monoclinic Y$_5$Pd$_{13}$ [Pm] by DFT-r2SCAN => total magnetic moment per atom 0.00 Bohr magnetons per atom
tetragonal Ba$_4$SrH$_4$(CN$_2$)$_3$ [P4/mbm] by an estimate of Ce³⁺'s light (r²SCAN+U ΔSCF and a learned potential's force constants) => estimated Stokes shift of the Ce³⁺ emission 0.53 eV, est. emission FWHM per band (Ce³⁺ doublet, 300 K) 379 meV